First-principles data

ScTaCO (space group P-6m2) was studied in MACE-MPA-0 (machine-learned potential) (remark: without LO-TO splitting), where its highest zone-center phonon frequency equals 611 cm⁻¹. Within GFN1-xTB (tight binding), a sheet of WMoS4 (remark: without LO-TO splitting) is found to have a highest zone-center phonon frequency of 433 cm⁻¹. Within GGA-PBE, NiAs-type RhBi (remark: doubtful: differences from other cells or methods may come from unequal k-meshes, smearings or other settings; without LO-TO splitting) is found to have a highest zone-center phonon frequency of 187 cm⁻¹. PtS2 (space group P-3m1) was studied in LDA (remark: without LO-TO splitting), where its highest zone-center phonon frequency equals 335 cm⁻¹. When PtS2 (P-3m1) is measured, the highest zone-centre phonon is 343 cm⁻¹ (film, Raman). A sheet of ZrS2 (-2% biaxial strain in its plane) was studied in SevenNet-0+D3(BJ) (machine-learned potential) (remark: without LO-TO splitting), where its highest zone-center phonon frequency equals 324 cm⁻¹. Within PET-MAD-S 1.6 (machine-learned potential), InAuPdSn (space group P3m1) (remark: without LO-TO splitting) is found to have a highest zone-center phonon frequency of 184 cm⁻¹. ordered Zn0.5Hg0.5S0.5Te0.5 (space group Pmm2) (+1.5% shear strain between [100] and [001]) was studied in PET-OMat-S+D3(BJ) (machine-learned potential) (remark: without LO-TO splitting), where its highest zone-center phonon frequency equals 245 cm⁻¹. InAl2N3 (space group Immm) was studied in PET-MAD-S 1.6 (machine-learned potential) (remark: without LO-TO splitting), where its highest zone-center phonon frequency equals 683 cm⁻¹. Within PET-OMat-S (machine-learned potential), Al2AsSb (space group R3m) (remark: without LO-TO splitting) is found to have a highest zone-center phonon frequency of 349 cm⁻¹. Mg2CdZnO4 (space group P4/mmm) (-1.5% biaxial strain in the (001) plane) was studied in LDA (remark: without LO-TO splitting), where its highest zone-center phonon frequency equals 621 cm⁻¹. Within LDA, ordered ZnS0.5Se0.5 (space group P3m1) (+2% biaxial strain in the (0001) plane, other dimensions held) (remark: without LO-TO splitting) is found to have a highest zone-center phonon frequency of 307 cm⁻¹. Within PET-OMat-S (machine-learned potential), ordered AlP0.8Sb0.2 (space group I-4) (remark: without LO-TO splitting) is found to have a highest zone-center phonon frequency of 416 cm⁻¹. Cu2CdSiO4 (space group P-3m1) was studied in MACE-MPA-0 (machine-learned potential) (remark: without LO-TO splitting), where its highest zone-center phonon frequency equals 657 cm⁻¹. B1 NbC (+1.6% biaxial strain in the (001) plane, other dimensions held) was studied in GGA-PBE (remark: without LO-TO splitting), where its highest zone-center phonon frequency equals 516 cm⁻¹. Measurements on unstrained NbC (Fm-3m) find a zone-centre TO phonon of 17 THz (zone-centre optical mode, TO and LO not distinguished). ordered PbS0.5Se0.5 (space group R-3m) was studied in PET-MAD-S 1.6 (machine-learned potential) (remark: without LO-TO splitting), where its highest zone-center phonon frequency equals 188 cm⁻¹. Within MACE-MPA-0 (machine-learned potential), ReCoCuPb (space group F-43m) (remark: without LO-TO splitting) is found to have a highest zone-center phonon frequency of 175 cm⁻¹. Within GGA-PBE, ordered In0.5Ga0.5As (space group P3m1) (on the lattice of InGaP2) (remark: without LO-TO splitting) is found to have a highest zone-center phonon frequency of 274 cm⁻¹. Within GGA-PBE, a two-dimensional structure of P (-1.6% biaxial strain in its plane) (remark: without LO-TO splitting) is found to have a highest zone-center phonon frequency of 473 cm⁻¹. Within r²SCAN, a two-dimensional structure of ZrSnS4 (+0.8% uniaxial strain in its plane, at right angles to a shortest lattice vector) (remark: without LO-TO splitting) is found to have a highest zone-center phonon frequency of 351 cm⁻¹. cubic Rb2SiF6 was studied in r²SCAN (remark: without LO-TO splitting), where its highest zone-center phonon frequency equals 726 cm⁻¹. When it is measured, the highest zone-centre phonon is 732 cm⁻¹ (powder, infrared absorption in Nujol mull). Hg2SSe (space group P3m1) was studied in PET-OMat-S (machine-learned potential) (remark: without LO-TO splitting), where its highest zone-center phonon frequency equals 250 cm⁻¹. Within PET-OMat-S (machine-learned potential), ordered Si0.5Sn0.5 (space group R-3m) (+2% biaxial strain in the (11-20) plane, other dimensions held) (remark: without LO-TO splitting) is found to have a highest zone-center phonon frequency of 411 cm⁻¹. Within GGA-PBE, Al2NP (space group P3m1) (+2.4% biaxial strain in the (0001) plane) (remark: without LO-TO splitting) is found to have a highest zone-center phonon frequency of 621 cm⁻¹. Li2NaAs (space group Fm-3m) was studied in PW91 (remark: without LO-TO splitting), where its highest zone-center phonon frequency equals 317 cm⁻¹.